Sn$_4$S$_5$SeTe$_2$ (space group Pm, No. 6), P dopant on a S site (PS) (site 3 of 5), 1 in 10 | r²SCAN+D3(BJ)+SOC | density of states within about 0.4 eV of the Fermi level: 0.186 states/eV per atom
Fe$_3$Si (space group Fm$\bar{3}$m, No. 225) | PBEsol | bulk modulus: 227 GPa
Ba$_2$IrO$_4$ (space group P4/mmm, No. 123), Cl dopant on an O site (ClO), 1 in 16 | HSE06 (remark: not the ground state) | calculated widest gap near the Fermi level: 1.729 eV | calculated gap between filled and empty levels: 1.729 eV | net spin moment of the cell: 11 μB | largest spin moment on one atom: 1.415 μB; vs expt.: Ba2IrO4 (I4/mmm): band gap = 0.11 eV (film, 295 K, optical absorption edge)
Ti5Si (space group Cmmm), (100) surface, 9.8 Å film | HISS | density of states within about 0.2 eV of the Fermi level: 0.729 states/eV per atom
BaAs$_2$P(0 0 1) surface (space group C2/m, No. 12), 13.5 Å film | r²SCAN+SOC (remark: doubtful: it includes the strain energy of another functional's geometry) | surface energy: 0.66 J/m2
TaW$_3$S$_5$Se$_3$ (space group P1, No. 1), neutral vacancy on the Se sublattice (VSe) (site 1 of 3), 24-atom cell, from the pure elements | r²SCAN+D3(BJ)-ATM | defect formation energy: 3.37 eV
RbCaCl$_3$ (space group R3c, No. 161), neutral Rb self-interstitial (Rb$_\text{i}$), 30-atom cell | r²SCAN | calculated widest gap near the Fermi level: 5.900 eV | calculated gap between filled and empty levels: 0.000 eV
Ca$_3$Cu$_4$Ga$_4$(1 0 0) surface (space group I$\bar{4}$3m, No. 217), 11.2 Å film | MACE-MPA-0 (machine-learned potential) | surface energy: 0.95 J/m2